Simulation summary

Calculations on MnPtTe2S [P-3m1, No. 164] with r2SCAN+rVV10 yield a volume of 23.5 Å³ per atom. Calculations on CuMnTe2 [Pca21] with r2SCAN yield a volume of 27.8 Å³ per atom. With r2SCAN, we obtain for Hf5Zn3 [P63/mcm] a volume of 19.4 Å³ per atom. With r2SCAN, we obtain for Rb3VO4 [P21, No. 4] a volume of 20.2 Å³ per atom. Calculations on AgScSe2 [C2, No. 5] with r2SCAN+rVV10 yield a volume of 21.8 Å³ per atom. Calculations on Cr3AlB2 [Pmmm, No. 47] with r2SCAN yield a volume of 10.0 Å³ per atom. With r2SCAN, we obtain for NaNbO2F2 [P21/c] a volume of 13.3 Å³ per atom. With r2SCAN, we obtain for Sr2(BH4)3F [Cmcm, No. 63] a volume of 10.8 Å³ per atom. With r2SCAN+rVV10, we obtain for PbBiO2Cl [Cmcm, No. 63] a volume of 19.3 Å³ per atom. As measured, PbBiO2Cl (Cmcm) has a volume of 19.49 Å³/atom (diffraction). Calculations on NaAuS [P42/ncm, No. 138] with r2SCAN+rVV10 yield a volume of 22.5 Å³ per atom. Calculations on YPd5Au2 [P4/mmm, No. 123] with r2SCAN yield a volume of 16.7 Å³ per atom. With r2SCAN+U, we obtain for MgCoF6 [R-3, No. 148] a volume of 11.2 Å³ per atom.